Li3Cu2O4 (C2/m): calculated and measured properties

Volume: calculated: BEEF-vdW 10.53 Å³/atom; MACE-MPA-0 (machine-learned potential) 10.52 Å³/atom; PBEsol 9.676 Å³/atom; r2SCAN 9.67 Å³/atom; r2SCANh 9.53 Å³/atom | expt.: 9.74 Å³/atom (diffraction)